| formula | symmetry | system | functional | theoretical band gap [eV] | experiment |
|---|---|---|---|---|---|
| rock-salt SrO | - | - | PBEsol | 3.20 | band gap 6.1 eV (rocksalt, powder, O K-edge XES and XAS) |
| TiSnTaS6 | R3 | -0.8% biaxial strain in the (0001) plane | HSE06+D3(BJ) | 0.00 | - |
| Sc5Sb4Se | I4/m | - | PBEsol | 0.00 | - |
| tetragonal Cs4 Cu1 K1 O2 Te1 | P4/mmm | - | HSE06 | 2.01 | - |
| rhombohedral Hg1 I2 | R3̄m | - | LDA (VWN) | 0.91 | Hg1 I2 (red, P42/nmc): band gap 2.2 eV (approximate value) |
| orthorhombic Pd1 Pt1 V1 | Fmm2 | - | HSE06 | 0.00 | - |
| orthorhombic Au5 Fe3 | Cmmm | - | PBEsol+DMFT | 0.00 | - |
| orthorhombic Co5 Cu1 | Cmmm | +2.25% biaxial strain in the (100) plane | optB88-vdW | 0.00 | - |